Calculated properties

Q: What does DFT-PBEsol give for TiTa2Al9 [No. 69] (+1% biaxial strain in the (001) plane)?
A: The lattice parameter a is 5.460 Å, the lattice parameter b is 8.617 Å, the unit cell dimension c is 16.17 Å, the density ρ is 5.697 g/cm³, the average nearest-neighbor distance is 2.689 Å and the minimum first-shell distance around Ti is 2.668 Å.

Q: What does DFT-r2SCAN give for Mo2SiGe3 [No. 6]?
A: The lattice parameter a is 6.279 Å, the lattice parameter b is 3.428 Å, the unit cell dimension c is 8.534 Å, the density ρ is 7.917 g/cm³, the average nearest-neighbor distance is 2.566 Å and the conventional-cell β is 90.12 °.

Task: estimate the DFT-r2SCAN result for SrCu2Sb2 [No. 129] (+0.5% biaxial strain in the (001) plane).
Answer: lattice parameter a 4.586 Å, unit cell dimension c 10.73 Å, density ρ 6.742 g/cm³, average nearest-neighbor distance 2.787 Å, minimum first-shell distance around Sr 3.425 Å and longest Sr bond length in the first coordination shell 3.927 Å
Experiment gives unstrained SrCu2Sb2 (CaBe2Ge2-type tetragonal, P4/nmm) a = 4.516, c = 10.901 Å (300 K, powder XRD).

Task: estimate the DFT-PBE result for La2ScAlO6 [No. 123] (at 3 GPa).
Answer: lattice parameter a 3.951 Å, unit cell dimension c 7.765 Å, density ρ 6.106 g/cm³, average nearest-neighbor distance 2.078 Å, minimum first-shell distance around Al 1.818 Å and longest Al bond length in the first coordination shell 1.976 Å

Task: estimate the DFT-PBEsol result for LaAl3C3 [No. 194].
Answer: lattice parameter a 3.473 Å, unit cell dimension c 17.83 Å, density ρ 4.563 g/cm³, average nearest-neighbor distance 2.132 Å, minimum first-shell distance around C 2.001 Å and longest C bond length in the first coordination shell 2.115 Å

Task: estimate the DFT-r2SCAN result for RbSn2P3O12 [No. 148] (+1.6% uniaxial strain along [0001]).
Answer: lattice parameter a 8.286 Å, unit cell dimension c 24.50 Å, density ρ 4.157 g/cm³, average nearest-neighbor distance 1.664 Å, minimum first-shell distance around Sn 2.030 Å and longest Sn bond length in the first coordination shell 2.050 Å
When unstrained RbSn2P3O12 (NASICON type, R-3) is measured, the density is 4.187 g/cm³ (single crystal, 298 K, X-ray density, single-crystal X-ray diffraction). When unstrained RbSn2P3O12 (R-3) is measured, a = 8.34, c = 24.007 Å (293 K, diffraction).

Q: What does DFT-r2SCAN give for AgAl [Cmmm]?
A: The lattice parameter a is 2.884 Å, the lattice parameter b is 5.046 Å, the unit cell dimension c is 4.601 Å, the density ρ is 6.688 g/cm³, the average nearest-neighbor distance is 2.715 Å and the minimum first-shell distance around Ag is 2.715 Å.

Task: estimate the DFT-r2SCAN result for SrCaTiZrO6 [F-43m].
Answer: lattice parameter a 8.014 Å, density ρ 4.681 g/cm³ and average nearest-neighbor distance 2.135 Å

Task: estimate the PBE+U result for Mn3Pb2O9 [No. 9].
Answer: lattice parameter a 7.728 Å, lattice parameter b 16.51 Å, unit cell dimension c 7.121 Å and conventional-cell β 122.1 °

Task: estimate the DFT-PBE result for Co3Bi2S2 [No. 12].
Answer: lattice parameter a 10.85 Å, lattice parameter b 8.011 Å, unit cell dimension c 7.953 Å, density ρ 8.477 g/cm³, average nearest-neighbor distance 2.311 Å and conventional-cell β 131.7 °

Q: What does DFT-PBEsol give for MoCrSb4 [No. 10]?
A: The lattice parameter a is 6.074 Å, the lattice parameter b is 3.220 Å, the unit cell dimension c is 6.899 Å, the density ρ is 7.815 g/cm³, the average nearest-neighbor distance is 2.684 Å and the conventional-cell β is 90.29 °.

Task: estimate the DFT-r2SCAN result for LaRu4P12 [Im-3] (-0.8% biaxial strain in the (111) plane).
Answer: lattice parameter a 8.049 Å, density ρ 5.828 g/cm³, average nearest-neighbor distance 2.342 Å, minimum first-shell distance around P 2.276 Å, longest P bond length in the first coordination shell 2.363 Å and ε⊥ (normal to the (111) plane) 0.489 %
In the lab, unstrained LaRu4P12 (filled skutterudite, Im-3) shows a = 8.056 Å.